First-principles data

Task: estimate the DFT-r2SCAN result for LuPtSn (space group P$\bar{6}$2m).
Answer: B$_0$ 126 GPa, shear modulus 61 GPa and elastic modulus (E) 158 GPa

Task: estimate the DFT-r2SCAN result for Mn$_2$BeB$_2$ (space group P4/mbm).
Answer: B$_0$ 301 GPa, shear modulus 242 GPa and elastic modulus (E) 572 GPa

Task: estimate the DFT-r2SCAN result for AlSiCN (space group P3m1).
Answer: B$_0$ 217 GPa, shear modulus 160 GPa and elastic modulus (E) 385 GPa

Q: What does r2SCAN+rVV10 give for RbNaIn2Te4 (space group I422)?
A: The B$_0$ is 22 GPa, the shear modulus is 13 GPa and the elastic modulus (E) is 32 GPa.

Task: estimate the DFT-r2SCAN result for Mg$_3$Zr$_2$N$_3$ (space group I4/mmm).
Answer: B$_0$ 119 GPa, shear modulus 95 GPa and elastic modulus (E) 225 GPa

Task: estimate the DFT-r2SCAN result for Cu₂ZnTiS₄ (copper zinc titanium sulfide) (space group I4̄).
Answer: B$_0$ 84 GPa, shear modulus 25 GPa and elastic modulus (E) 67 GPa

Task: estimate the r2SCAN+rVV10 result for TlSbTeSe (space group Pm).
Answer: B$_0$ 24 GPa, shear modulus 12 GPa and elastic modulus (E) 31 GPa

Task: estimate the DFT-r2SCAN result for TlSe-type TlInS2 (space group I4/mcm).
Answer: B$_0$ 28 GPa, shear modulus 13 GPa and elastic modulus (E) 34 GPa

Task: estimate the DFT-r2SCAN result for PaMnSi2 (space group P21/m).
Answer: B$_0$ 161 GPa, shear modulus 93 GPa and elastic modulus (E) 234 GPa

Task: estimate the DFT-PBE result for ZrCrP (space group Pnma).
Answer: B$_0$ 158 GPa, shear modulus 104 GPa and elastic modulus (E) 256 GPa

Q: What does DFT-r2SCAN give for AuCu3-type LaSn$_3$?
A: The B$_0$ is 59 GPa, the shear modulus is 24 GPa and the elastic modulus (E) is 64 GPa.
In the lab, it shows a bulk modulus of 51.5 GPa (295 K, from elastic constants of the neutron phonon dispersion) and a Young's modulus of 64 GPa (nanoindentation).

Q: What does DFT-r2SCAN give for YNi$_2$Ge$_2$ (space group I4/mmm)?
A: The B$_0$ is 130 GPa, the shear modulus is 55 GPa and the elastic modulus (E) is 145 GPa.

Task: estimate the DFT-r2SCAN result for thiogallate-type CdAl$_2$S$_4$.
Answer: B$_0$ 44 GPa, shear modulus 23 GPa and elastic modulus (E) 59 GPa
In the lab, CdAl2S4 (I-4) shows a bulk modulus of 44.6 GPa (tetragonal).

Task: estimate the DFT-r2SCAN result for LuUO$_4$ (space group Fddd).
Answer: B$_0$ 186 GPa, shear modulus 87 GPa and elastic modulus (E) 225 GPa

Task: estimate the DFT-r2SCAN result for orthorhombic TiNiSi (space group Pnma).
Answer: B$_0$ 187 GPa, shear modulus 115 GPa and elastic modulus (E) 286 GPa

Task: estimate the DFT-r2SCAN result for LiBr (space group F$\bar{4}$3m).
Answer: B$_0$ 21 GPa, shear modulus 7 GPa and elastic modulus (E) 20 GPa
In experiments on LiBr (NaCl structure, Fm-3m), the bulk modulus is 23.8 GPa (298 K, adiabatic) and the Young's modulus is 37.67 GPa (polycrystal, 298 K, Voigt-Reuss-Hill average of single-crystal constants, from single-crystal elastic constants). In experiments on LiBr (rock salt, Fm-3m), the shear modulus is 15.06 GPa (295 K, Hill average of single-crystal elastic constants, ultrasonic pulse).

Q: What does r2SCAN+U give for cubic TlMnCl$_3$?
A: The B$_0$ is 39 GPa, the shear modulus is 19 GPa and the elastic modulus (E) is 49 GPa.

Q: What does r2SCAN+U give for FeCrO3 (space group R-3)?
A: The B$_0$ is 222 GPa, the shear modulus is 103 GPa and the elastic modulus (E) is 267 GPa.

Q: What does r2SCAN+rVV10 give for Li$_2$SrAs$_2$ (space group I4/mmm)?
A: The B$_0$ is 46 GPa, the shear modulus is 39 GPa and the elastic modulus (E) is 91 GPa.

Task: estimate the r2SCAN+rVV10 result for Ba3Pb4Te5Se2 (space group R-3m).
Answer: B$_0$ 42 GPa, shear modulus 24 GPa and elastic modulus (E) 60 GPa

Q: What does DFT-r2SCAN give for BaU2O7 (space group I4/mmm)?
A: The B$_0$ is 63 GPa, the shear modulus is 38 GPa and the elastic modulus (E) is 96 GPa.

Q: What does DFT-r2SCAN give for Sc$_2$Al (space group P$\bar{6}$2c)?
A: The B$_0$ is 72 GPa, the shear modulus is 45 GPa and the elastic modulus (E) is 113 GPa.

Task: estimate the DFT-r2SCAN result for Li2MoO4 (space group C2).
Answer: B$_0$ 44 GPa, shear modulus 16 GPa and elastic modulus (E) 44 GPa

Task: estimate the DFT-r2SCAN result for IrAl$_3$ (space group P6$_3$/mmc).
Answer: B$_0$ 165 GPa, shear modulus 63 GPa and elastic modulus (E) 168 GPa

Task: estimate the DFT-r2SCAN result for BaLa$_2$ThO$_6$ (space group P$\bar{3}$m1).
Answer: B$_0$ 120 GPa, shear modulus 47 GPa and elastic modulus (E) 126 GPa

Task: estimate the DFT-r2SCAN result for Zr$_3$NiSi$_3$ (space group C2/m).
Answer: B$_0$ 159 GPa, shear modulus 96 GPa and elastic modulus (E) 240 GPa

Q: What does r2SCAN+U give for VB$_3$O$_6$ (space group P$\bar{1}$)?
A: The B$_0$ is 35 GPa, the shear modulus is 27 GPa and the elastic modulus (E) is 64 GPa.

Q: What does r2SCAN+rVV10 give for Ge$_2$As$_2$Te$_5$ (space group P$\bar{3}$m1)?
A: The B$_0$ is 40 GPa, the shear modulus is 29 GPa and the elastic modulus (E) is 70 GPa.

Task: estimate the DFT-r2SCAN result for Cs$_2$Be$_2$PtSe$_4$ (space group C2/m).
Answer: B$_0$ 36 GPa, shear modulus 21 GPa and elastic modulus (E) 52 GPa

Q: What does DFT-r2SCAN give for CsCuNi$_2$S$_4$ (space group Cmmm)?
A: The B$_0$ is 24 GPa, the shear modulus is 7 GPa and the elastic modulus (E) is 19 GPa.

Q: What does r2SCAN+rVV10 give for NaZn$_2$InSe$_4$ (space group R$\bar{3}$m)?
A: The B$_0$ is 53 GPa, the shear modulus is 25 GPa and the elastic modulus (E) is 65 GPa.

Task: estimate the DFT-r2SCAN result for LiScGe2O6 (space group R3).
Answer: B$_0$ 156 GPa, shear modulus 91 GPa and elastic modulus (E) 230 GPa
When LiScGe2O6 (P21/c) is measured, the bulk modulus is 85.6 GPa (single crystal, single-crystal X-ray diffraction in a diamond-anvil cell).